Calculated properties

formula & symmetry & case & theory & remark & result & lab value \\
\hline
Rb-Au compound Rb3Au7 & Cmmm & wavelength: 633, thickness: 10 & PBEsol & - & redness (a*) -5; CIELAB yellow-blue coordinate b* -7; C* 8; planar-surface αs 55 %; daylight transmittance at a film thickness of 10 nm 35 %; hyperbolic bandwidth 0.05 eV & - \\
Li4TcO5 (lithium technetium oxide) & I4/m & - & PBEsol, harmonic & - & lowest Γ-point optical phonon frequency (PBEsol, negative if imaginary) 184 cm⁻¹; ω_max(Γ) (PBEsol, no NAC) 713 cm⁻¹; lowest phonon frequency at cell-doubling q-points (PBEsol, negative if imaginary) 81 cm⁻¹; largest imaginary phonon frequency from PBEsol (shown as negative, 0 if none) 0 cm⁻¹; highest phonon frequency calculated with PBEsol 739 cm⁻¹; PBEsol mean phonon frequency ⟨ω⟩ 382 cm⁻¹ & - \\
W-Cr-Mn-Al compound WCrMnAl & F-43m & - & PBE & - & formation energy from the elements -0.1 eV atom⁻¹ & - \\
potassium azide (KN3) & P4/mmm & - & r2SCAN & - & net spin moment 0.0 Bohr magnetons per atom & - \\
silver tetrachlorogallate (AgGaCl4) & P-42c & - & HSE06 & - & calculated minimum direct band gap 4.69 eV & - \\
KLiBeO2 (potassium lithium beryllium oxide) & C2/c & - & r2SCAN & - & formation energy from the elements -2.2 eV atom⁻¹ & - \\
Ge2Cl & P-3m1 & - & r2SCAN+D4 & - & density 3.84 g/cm3; energy relative to competing phases 37 meV per atom & - \\
SrGeN & P4/nmm & - & isotropic Eliashberg theory in PBEsol & - & isotropic Eliashberg Tc 2.0 K & - \\
lithium hexachloroniobate (LiNbCl6) & R-3 & temperature: 900, bands: hse06, carriers: holes, doping: 19 & r2SCAN's bands fitted to HSE06's (with spin-orbit coupling) & - & HSE06+SOC band gap of the bands used 3.09 eV & - \\
antifluorite potassium selenide & - & temperature: 600, doping: 21 & a constant relaxation time in r2SCAN with spin-orbit coupling & - & thermopower at 600 K for hole doping of 10²¹ cm⁻³ within the constant scattering time approximation 270 μV K⁻¹ & - \\
kesterite CZTS & - & - & r2SCAN & - & V/N 20 Å³/atom & volume = 20.02 Å³/atom (293 K, diffraction) \\
beta-B2O3 & Cmc21 & - & r2SCAN+rVV10 & - & density 3.14 g/cm3; energy relative to competing phases 9 meV per atom; cohesive energy (E_coh) 6.76 eV atom⁻¹ & density = 3.11 g/cm³ (B2O3-II); B2O3 (phase not stated): cohesive energy = 6.18 eV per atom \\
scandium sesquichloride (Sc2Cl3) & C2/m & - & r2SCAN+rVV10 & - & static relative permittivity 10 & - \\
half-Heusler NaMgP & - & carriers: holes & full matrix elements in PBEsol, on HSE06's bands & - & μp (full-matrix-element calculation) 16 cm² V⁻¹ s⁻¹ & - \\
NaTaO2 & P63/mmc & - & HSE06 & - & calculated energy gap 2.3 eV & - \\
aluminum vanadate (AlVO4) & C2/m & - & r2SCAN+rVV10 & without LO-TO splitting & highest optical phonon frequency at Γ 985 cm⁻¹ & - \\
3R-CuRhO2 & - & - & r2SCAN & - & V/N 12 Å³/atom & volume = 11.71 Å³/atom (diffraction) \\
Li2AuSb & F-43m & - & r2SCAN & - & net spin moment 0.0 Bohr magnetons per atom & - \\
SrPdP (strontium palladium phosphide) & P6_3/mmc & - & anisotropic Eliashberg theory in PBEsol & - & anisotropic Eliashberg Tc 1.3 K & - \\
Cs3P7 (cesium phosphide) & P4_1 & - & r2SCAN with independent particles and HSE06's gap, at long wavelengths & - & independent-particle birefringence Δn in the long-wavelength limit 0.014; index of refraction n(λ → ∞) at the independent-particle level 2.22 & - \\
Hf4N5 & C2/m & - & r2SCAN, from the optical spectrum & - & intraband plasma frequency 3.19 eV & - \\
Li5Ir2AlSi2 (lithium iridium aluminum silicide) & R-3m & - & PBE & - & calculated energy gap 0.0 eV & - \\
Zn2GaO2(BO3) & Pbam & - & an optimally tuned hybrid (PBE-based, with a spin-orbit correction) & - & calculated difference between the minimum direct gap and the fundamental gap with the optimally tuned hybrid functional 0.05 eV & - \\
PtSbAs & P2_13 & - & r2SCAN & - & density 10.61 g/cm3; energy relative to competing phases 19 meV per atom; cohesive energy (E_coh) 4.24 eV atom⁻¹ & - \\